DFT results

| Crystal | Space group | Case | Theory | Remark | Result | measured |
|---|---|---|---|---|---|---|
| InS6Sb3 | Cm | neutral S vacancy defect (site 1 of 6), 30-atom supercell, referenced to the pure elements | PET-MAD-S 1.6+D3(BJ) (machine-learned potential) | - | E_f 1.5 eV | - |
| Mo2NbTi | Imm2 | (010) face, 6.6 Å slab | r2SCAN+rVV10 | - | E_vac − EF 4.7 eV | - |
| HfTa2C3 | P-3m1 | (10-10) surface, 11.0 Å film | revPBE | - | calculated VBM–CBM gap 0.0 eV | - |
| AlBrCl5Cs2In | I4mm | - | GGA-PBEsol | - | average volume per atom 31 Å3/atom | - |
| GeSiO4 | Cmmm | N substituting for O (next to 2 Ge and 1 Si), under -1% of biaxial strain in the (001) plane ({001} on the underlying tetragonal axes), 12.5% N | r²SCAN | - | total spin moment per cell 1 Bohr magnetons; highest spin magnetic moment among all atomic sites 0.609 Bohr magnetons | - |
| BiCu2S4Sb | Pmn21 | - | PET-OMAD-S (machine-learned potential) | - | polycrystalline shear wave velocity 2.070 km s⁻¹; Debye characteristic temperature from elastic data 251.5 K | - |
| GeS2Sn | - | Al atom occupying a Sn lattice site in a sheet, with 25% aluminum | HSE06@PBE | doubtful | VBM depth below vacuum 4.7 eV | - |
| AgAlRuTi | F-43m | (110) face, 4.4 Å slab | GGA-PBEsol | doubtful: it includes the strain energy of another functional's geometry | surface energy σ 1.7 J/m2 | - |
| ThCo2 | P6/mmm | - | PET-OMat-S (machine-learned potential) | - | average volume per atom 18 Å3/atom | - |
| scheelite-type HfSiO4 | I41/a | (001) surface, 5.3 Å film | GGA-PBE | - | CBM depth below vacuum 3.0 eV | - |
| ZrTi4N5 | Immm | (001) surface, 7.6 Å film | GGA-PBE | - | E_vac − EF 3.0 eV | - |
| HfSe2Te2Ti | P3m1 | Sb atom occupying a Te lattice site (next to 3 Ti), 1-in-8 replacement | PBE+D3(BJ) | - | unit-cell edge length a 3.666 Å; c 12.56 Å; average bond length at the dopant site (3 nearest neighbors) 2.840 Å; change in average atomic volume -0.861 % | - |
| Al2As3In | P3m1 | (11-20) face, 8.2 Å slab | GGA-PBEsol | - | nearest-neighbor distance averaged over all atoms 2.471 Å; slab thickness d between the centres of the outermost atoms 7.079 Å; minimum atomic pair distance r_min 2.430 Å | - |
| AlN | P-6m2 | sheet, 4 layers | DFT-LDA | doubtful | CBM depth below vacuum 3.6 eV | AlN (wurtzite, P63mc): electron affinity 1.9 eV (298 K) |
| HfO4Sn | Cmmm | F atom occupying an O lattice site (next to 1 Hf and 2 Sn), 1-in-16 replacement | AM05 | - | calculated largest gap near EF 2.026 eV; calculated gap between the highest occupied and lowest unoccupied levels 0.000 eV | - |
| B2CoNi | Pmn21 | - | RPBE | - | calculated VBM–CBM gap 0.0 eV | - |
| hcp elemental lithium | P63/mmc | neutral monovacancy, 48-atom supercell, referenced to the pure elements | GGA-PBE | - | E_f 0.6 eV | Li (bcc, Im-3m): vacancy formation energy 0.48 eV |
| sodium lanthanum oxide | R-3m | (11-20) face, 5.4 Å slab | HSE06@PBE | - | calculated VBM–CBM gap 3.1 eV | - |
| caesium iodide | - | (110) film, thickness ≈ 10 Å | GGA-PBE | - | unit-cell edge length a 4.670 Å; cell length b 6.604 Å; nearest-neighbor distance averaged over all atoms 4.001 Å; vertical distance between the top and bottom atoms 6.572 Å | - |
| Ga2PAs | P3m1 | (11-20) surface, 5.9 Å film | PBEsol+D3(BJ) | - | calculated minimum direct band gap 1.350 eV | GaP0.5As0.5 (alloy, F-43m): smallest direct gap 2.04 eV (polycrystal, 1e+17 carriers per cm³, 300 K, electroreflectance) |
| CoPt | Pmma | (001) face, 9.1 Å slab | MEAM (force field) | - | surface energy σ 2.1 J/m2 | - |
| Si5Sn7 | P3m1 | - | MS2 | - | electronic density of states near the Fermi level (within about 0.4 eV) 0.158 states/eV per atom | - |
| Au3BiCu2In2Sn | P3m1 | - | GGA-PBE | - | formation energy 0.0 eV/atom | - |
| AuCoMn2 | P4/mmm | - | GGA-PBEsol | not the ground state | magnetic moment 2.2 μB/atom | - |
| S2Se3TeZn6 | P2 | - | GGA-PBEsol | - | average volume per atom 20 Å3/atom | - |
| CsMnSb | P4/nmm | - | r²SCAN | - | highest spin magnetic moment among all atomic sites 4.113 Bohr magnetons | ordered moment 4.31 μB (for Mn, at 10 K, by neutron diffraction) |
| CdZnTe2 | P3m1 | - | WC | doubtful: it includes the strain energy of another functional's geometry | formation energy -0.3 eV/atom | - |
| La2O6Se | C2/c | - | MACE-MPA-0+D3(BJ) (machine-learned potential) | - | formation energy -2.6 eV/atom | - |
| Cd2HgS2Se | P3m1 | neutral Cd vacancy (next to 1 S and 3 Se), 24-atom cell | GGA-PBE | doubtful: the moment doesn't fit the electron count, so bands are partly filled on this k-mesh | total spin moment per cell 0.761 Bohr magnetons; highest spin magnetic moment among all atomic sites 0.063 Bohr magnetons | - |
| Ba2TiNbO6 | Fm-3m | - | GGA-PBEsol | - | formation energy -3.1 eV/atom | - |
| Ga2AlP2As | P3m1 | - | rSCAN | - | calculated largest gap near EF 1.618 eV; calculated gap between the highest occupied and lowest unoccupied levels 1.618 eV | - |
| Co4Ru | C2/m | - | r²SCAN | doubtful: it includes the strain energy of another functional's geometry | formation energy 0.1 eV/atom | - |